{"compound": "KNiBr3", "space_group": "P63/mmc", "method": "r2SCAN+rVV10", "V/N [Å3/atom]": 27.4}
{"compound": "Ta5C2PS2", "space_group": "P3m1", "method": "r2SCAN+rVV10", "V/N [Å3/atom]": 15.2}
{"compound": "Cs2NiSnF6", "space_group": "Fm-3m", "method": "r2SCAN+U", "V/N [Å3/atom]": 17.5}
{"compound": "LiLu3O5", "space_group": "P-1", "method": "HSE06", "V/N [Å3/atom]": 13.1}
{"compound": "beta-caesium lead bromide", "method": "HSEsol", "V/N [Å3/atom]": 39.2, "measured": "CsPbBr3 (Pnma): volume = 39.66 Å³/atom (293 K, diffraction)"}
{"compound": "TlAgSe", "space_group": "F-43m", "method": "r2SCAN+rVV10", "V/N [Å3/atom]": 25.3, "measured": "TlAgSe (Pnma): volume = 25.11 Å³/atom (diffraction)"}
{"compound": "Rb3BaI5", "space_group": "P63/mmc", "method": "r²SCAN", "V/N [Å3/atom]": 59.1}
{"compound": "Ruddlesden–Popper Cs2SnI2Cl2", "method": "r2SCAN+rVV10", "V/N [Å3/atom]": 41.5}
{"compound": "ZrTiTaB6", "space_group": "P63/mmc", "method": "r²SCAN", "V/N [Å3/atom]": 9.3}
{"compound": "Pr2Co2SiC", "space_group": "Immm", "method": "PBE", "V/N [Å3/atom]": 18.1, "measured": "volume = 18.31 Å³/atom (296 K, diffraction)"}
{"compound": "TaFeB", "space_group": "P-62m", "method": "r²SCAN", "V/N [Å3/atom]": 11.0}
{"compound": "Zr2TiFe3Si3", "space_group": "Ima2", "method": "r²SCAN", "V/N [Å3/atom]": 14.6}
{"compound": "NiUO4", "space_group": "Imma", "method": "r2SCAN+U", "V/N [Å3/atom]": 12.1}
{"compound": "Ba2Co2O5", "space_group": "C2/c", "method": "r2SCAN+U", "V/N [Å3/atom]": 14.6}
{"compound": "Ca4Cu7P5", "space_group": "R3m", "method": "r²SCAN", "V/N [Å3/atom]": 16.8}
{"compound": "RuOI2", "space_group": "Immm", "method": "r2SCAN+rVV10", "V/N [Å3/atom]": 24.4}